Simulation summary

Calculations on neutral V_{Pt} (4-fold site) in PdPtSi in Cm (supercell of 27 atoms) with r2SCAN yield a density of states within about 0.4 eV of the Fermi energy of 0.201 states/eV per atom.
Calculations on the (100) surface of Sr2Pd in I4/mcm (14.9 Å film) with r²SCAN+D3(BJ)-ATM yield a surface energy per unit area of 0.46 J m⁻².
With HSE06+D3, we obtain for a sheet of Mo2S3Te in C2/m (2 layers) a cleaving energy of 0.36 J m⁻².
With vdW-DF2, we obtain for a free-standing 2D crystal of ZrS3 an IP of 6.42 eV.
With HISS, we obtain for γ-Ni2SiO4 a theoretical largest energy gap near the Fermi level of 5.899 eV, a theoretical ε(lowest unoccupied) − ε(highest occupied) of 5.899 eV and a highest spin moment of any atom of 1.765 μB. Experiment gives Ni2SiO4 (Pnma) an ordered moment of 2.03 μB (for Ni, 2 K, neutron powder diffraction).
Calculations on Lu_{Sn} in tetragonal rutile SnO2 (substituted fraction x = 1/8) with rev-vdW-DF2 (remark: doubtful: the moment doesn't fit the electron count, so bands are partly filled on this k-mesh) yield a total spin magnetic moment of the cell of 0.510 μB and a highest spin moment of any atom of 0.073 μB.
With r2SCAN, we obtain for the (11-20) facet of RuSrGe3 in P63/mmc (12.3 Å thick) a surface energy per unit area of 1.05 J m⁻².
With r2SCAN, we obtain for P_{N} (site 1 of 3) in Hf6CN5 in R-3 (substituted fraction x = 1/20) a density of states within about 0.4 eV of the Fermi energy of 0.211 states/eV per atom.
Calculations on neutral Pd_{Nb} (site 2 of 4) in Pd3IrNb4Si4 in Pm (24-site supercell, all Δμ = 0 relative to the elemental phases) with PET-OMat-S (machine-learned potential) yield a formation energy E_f of 0.91 eV.
Calculations on the (100) surface of Fe3Pt4Ni2 in C2/m (7.8 Å film) with SevenNet-0 (machine-learned potential) yield a surface energy per unit area of 1.73 J m⁻².
With r²SCAN+rVV10, we obtain for Mn_{Lu} in M-type TaLuO4 (substituted fraction x = 1/4) a theoretical ε(lowest unoccupied) − ε(highest occupied) of 1.187 eV.
Calculations on InAg3Mg4 in P4/mmm with MS-PBEl yield a density of states within about 0.4 eV of the Fermi energy of 0.274 states/eV per atom.